First-principles data

| Compound | Symmetry | System | Functional | Remark | Cell volume per atom [Å^3/atom] | experiment |
|---|---|---|---|---|---|---|
| NaLiVO2 | Cm | - | DFT-PBE | - | 12.5 | - |
| tetragonal SnPbGe2 | P-4m2 | - | PW91 | - | 32.2 | - |
| orthorhombic potassium metasilicate (K2SiO3) | Cmc21 | - | DFT-PBEsol | - | 16.7 | K2SiO3 (P21/c): volume = 16.80 Å³/atom (diffraction) |
| tetragonal zirconia (ZrO2) | P42/nmc | - | DFT-PBEsol | - | 11.0 | volume = 11.16 Å³/atom (diffraction) |
| orthorhombic strontium titanate (SrTiO3) | Amm2 | under uniaxial strain of -0.8% in the [100] direction | PET-MAD-S 1.6 (machine-learned potential) | - | 11.9 | unstrained SrTiO3 (Pm-3m): volume = 11.91 Å³/atom (diffraction) |
| rhombohedral Mn2SSe | R-3m | ε_biax = +2.4% in the (11-20) plane | DFT-PBEsol | not the ground state | 16.8 | - |
| Zr2GeSiO8 | I-4 | -3.6% uniaxial strain along [001] | DFT-PBEsol | - | 9.9 | - |
| Au3CuSn4 | P-3m1 | +1.6% uniaxial strain along [1-100] | PET-MAD-S 1.6 (machine-learned potential) | - | 21.9 | - |
| vacancy-ordered double perovskite cesium hafnium chloride | - | - | TPSS | - | 35.5 | - |
| cubic Laves phase NaPt2 | - | - | DFT (r2SCAN) | - | 17.6 | volume = 17.45 Å³/atom (diffraction) |
| hexagonal indium monosulfide (InS) | P63mc | - | DFT-PBE | - | 29.1 | InS (Pnnm): volume = 23.29 Å³/atom (diffraction) |
| In3GaN4 | Amm2 | at 6 GPa | PET-OMat-S+D3(BJ) (machine-learned potential) | - | 14.1 | - |